First-principles data

Formula; Space group; Case; Functional; Remark; Calculated E_gap [eV]; observed
Y4In4AlGaN10; Pm; -; HSEsol; -; 2.49; -
lanthanum silver lead antimonide (LaAgPbSb); P4/nmm; (110) biaxial strain, ε = +4.5%; DFT-PBE; -; 0.00; -
Sb₃AsSe₃; R3m; -; B3PW91; -; 1.81; -
Cr3Ge; Cmmm; -; DFT-PBEsol; -; 0.00; Cr3Ge (A15, Pm-3n): band gap = 0 eV (a metal, no gap)
osmium rhodium boride (OsRh₃B₈); Amm2; (001) biaxial strain, ε = -2.4%; DFT (LDA); -; 0.00; -
HfSn₂S₅Se; -; 2D sheet, under an in-plane biaxial strain of +2.4%; DFT-PBE; -; 0.66; -
CdZn2S3; P3m1; -2.4% biaxial strain in the (0001) plane; DFT (r2SCAN); -; 1.75; -
ordered Hf₀.₅Zr₀.₅O₂; P4̄m2; -1% strain applied along the [001] axis; B3LYP; -; 6.14; -
TiVP₄O₁₄; P1; (001) biaxial strain, ε = +2%; DFT-PBE; -; 0.16; -
WMoO6; -; sheet; DFT-PBE; -; 1.41; -
AsAlN₂; P3m1; -; optB88-vdW; -; 0.00; -
InSbNAs; P3m1; using the InGaNAs cell parameters; DFT-PBE; -; 0.00; -
cubic dicalcium stannide; -; -; DFT (LDA); -; 0.61; Ca2Sn (Pnma): band gap = 0.9 eV (298 K, from conductivity slope or optical absorption edge, not stated which)
ScGaN2; Pna21; -; hybrid DFT (HSE06); -; 4.44; -
vanadium oxytrifluoride; Pnc2; -; hybrid DFT (HSE06); -; 3.50; -
Si7C; P-43m; +1.6% biaxial strain in the (111) plane, other dimensions held; optB88-vdW; -; 0.00; -
aluminum phosphate; Pnma; -; DFT-PBEsol; -; 5.46; AlPO4 (phase not stated): optical gap = 8.1 eV
Pd₅Ga₃ intermetallic; Pbam; -; PW91; -; 0.00; -
Ba₂InSbSe₅; Cmc2₁; (001) biaxial strain, ε = -3%; HSE06@PBE; -; 1.56; unstrained Ba2InSbSe5 (Cmc21): band gap = 1.92 eV (powder)
Ga2PSb; P-4m2; -; GW (G₀W₀@PBE); -; 0.61; -
ZrSi₂O₆; C222; -1% strain applied along the [100] axis; HSE06@PBE; -; 6.72; -
ordered GeS₀.₂₅Se₀.₇₅; Pm; -; DFT (LDA); -; 0.70; GeS0.25Se0.75 (alloy, Pnma): band gap = 1.27 eV (nanostructure, diffuse reflectance)
Cd2Zn2S3Se; Pm; -; hybrid DFT (HSE06); -; 1.95; -
Hf3Ti5Si8; Pmm2; -; optB88-vdW; -; 0.00; -
ordered Sn₂.₂₅Si₀.₇₅O₄; C222; (001) in-plane biaxial strain of +3%, no out-of-plane cell relaxation; r2SCAN+rVV10; -; 1.98; -
PtPdSe₂S₂; -; 2D sheet, +1% uniaxial strain along the shortest lattice vector; HSE06@PBE; -; 2.10; -
Nb₂CS₂; -; 2D sheet, +3% uniaxial strain along the shortest lattice vector; DFT-PBE; -; 0.00; -
Y6ScAlN8; P2/m; -; DFT (LDA); doubtful: the gap is so narrow that the bands may be crossed or inverted; 0.05; -
Pd₃Au₃Sn₂ intermetallic; Pmm2; -; DFT (LDA); -; 0.00; -
2H-tungsten diselenide; -; (0001) biaxial strain, ε = -0.8%; GW (G₀W₀@PBE); -; 1.17; unstrained WSe2 (layer-type, P63/mmc): band gap = 1.2 eV
strontium magnesium nitride (SrMg₂N₂); P3̄m1; -; GW (G₀W₀@PBE); -; 2.58; -
LuScSi₂O₇; C2/m; C2 atomic arrangement with 67% mixed pairs; DFT (r2SCAN); doubtful: a label or description may not fit the structure that was computed; 5.17; -